First-principles data

Within r²SCAN, Zr3AsTe3 (P21/m) is found to have a magnetic moment of 0.00 μB per atom. brannerite-type MnV2O6 was studied in r2SCAN+U+rVV10, where its calculated band gap equals 1.07 eV. In the lab, it shows a band gap of 1.31 eV (powder, diffuse reflectance).